First-principles data

Within LDA, ZrNbMoN3 (P6322) is found to have a formation energy from the elements of -1.33 eV/atom.
Within PBEsol, Na3K3O2S (Cm) is found to have a crystallographic density D_x of 1.920 g/cm^3, an average nearest-neighbor distance of 2.413 Å, a unit cell dimension a of 6.400 Å, a b-axis length of 10.96 Å, a c-axis lattice parameter of 6.170 Å and a lattice parameter β (conventional cell) of 90.06 °.
Within r²SCAN+rVV10, In3NiLa4 (Pmm2) is found to have a formation energy from the elements of -0.47 eV/atom.
As measured, unstrained AgInTe2 (I-42d) has a band gap of 1.03 eV. AgInTe2 (I-42m) (+1% biaxial strain in the (110) plane) was studied in WC, where its calculated energy band gap equals 0.93 eV.
ZnIn2Zr3 (P4/mmm) was studied in PET-OMat-S (machine-learned potential), where its atomic volume equals 21.0 Å3/atom.
MgZn2Te3 (C2221) (on the lattice of CdZn2Te3) was studied in LMBJ, where its calculated energy band gap equals 2.60 eV.
NbCoO3 (R-3) was studied in PBEsol, where its atomic volume equals 10.5 Å3/atom.
Within MACE-MPA-0 (machine-learned potential), RuLaBaO4 (I4mm) is found to have an atomic volume of 15.0 Å3/atom.
Within HSE06, ZnAu2Hf (Fm-3m) is found to have a formation energy from the elements of -0.46 eV/atom.
Within GFN1-xTB (tight binding), TiVCN (R3m) (P = 2.5 GPa) is found to have an atomic volume of 8.6 Å3/atom.
Measurements on BaNbO3 (Pm-3m) at ambient pressure find a volume of 13.18 Å³/atom (diffraction). Within PET-OMAD-S (machine-learned potential), cubic perovskite BaNbO3 (Pm-3m) (at 15 GPa) is found to have an atomic volume of 12.6 Å3/atom.
BiLiCa (I4/mmm) was studied in PET-OMAD-S (machine-learned potential), where its atomic volume equals 26.8 Å3/atom.
Within r2SCAN, ordered Al0.5Ga0.5Se0.5S0.5 (Pm) is found to have an electron effective mass of 0.53 m_0.
Within Stillinger-Weber (force field), Zn6S5Te (Cm) is found to have an atomic volume of 21.4 Å3/atom.
Within PET-OMat-S (machine-learned potential), WTaCN (Pmm2) is found to have a formation energy from the elements of -0.66 eV/atom.
Within PBEsol, Ta3Mo3Sb2 (R32) is found to have an electron-phonon resistivity at 300 K of 28.1 μΩ·cm.
Zn2HgCd3Te6 (Cm) was studied in HSE06, where its d_min(Cd–first shell) equals 2.821 Å and its longest Cd bond length in the first coordination shell equals 2.844 Å.
In the lab, V3As (Pm-3n) shows a band gap of 0 eV (A15, a metal, no gap). Cr3Si-type V3As was studied in r2SCAN, where its calculated energy band gap equals 0.00 eV.
InLaMg2Si (I4mm) was studied in PBEsol, where its formation energy from the elements equals -0.40 eV/atom.
Within r2SCAN, CaGeTe2 (R-3m) is found to have an atomic volume of 29.9 Å3/atom.
Within PET-OMAD-S (machine-learned potential), Al3Rh2Mo (P4/mmm) is found to have a formation energy from the elements of -0.74 eV/atom.
Within MACE-MPA-0 (machine-learned potential), Mg3Be2Se5 (R3m) is found to have a frequency of the lowest Γ-point optical mode (negative values denote imaginary frequencies) of 32.86 cm⁻¹.
Within PBEsol, Al4PtCo3 (R3) is found to have a mixing enthalpy with respect to P213 PtAl and P213 CoAl of 14.21 meV per atom, a ν_H of 0.303, a polycrystalline longitudinal sound velocity of 5.950 km/s, a v_t (polycrystal) of 3.162 km/s and a Debye temperature from elastic constants of 453.3 K.
ordered SrSi0.5Ge0.5O3 (P2_1) was studied in MACE-MPA-0 (machine-learned potential), where its modulus of rigidity (Hill average) equals 28.55 GPa, its E_Hill equals 70.51 GPa, its ν_H equals 0.235, its polycrystalline longitudinal sound velocity equals 4.535 km/s, its v_t (polycrystal) equals 2.670 km/s and its Debye temperature from elastic constants equals 353.9 K.